SnCaLi₂Te₂Se₂ (Fmm2, #42) by N12-SX => calculated smallest direct gap 1.645 eV
Al5P2As3 (I-4m2), at 6 GPa by hybrid DFT (HSE06) => calculated smallest direct gap 2.139 eV
RbBiTe2 (R-3m) by vdW-DF2 => calculated smallest direct gap 0.941 eV
Y3Sc2In2N7 (R-3m) by PBE0 => calculated smallest direct gap 2.890 eV
Sn2S3Se (Ima2), -3% biaxial strain in the (001) plane by hybrid DFT (HSE06) => calculated smallest direct gap 1.317 eV
MgPbC₂O₆ (R3̄, #148) by mBJ => calculated smallest direct gap 6.202 eV
chalcopyrite AgAlS2 (I-42d) by hybrid DFT (HSE06) => calculated smallest direct gap 3.164 eV; vs experiment: band gap 3.13 eV (single crystal, room-temperature gap)
KLiTlSb (R3m), on the lattice of RbLiTlSb by HSE12 => calculated smallest direct gap 1.372 eV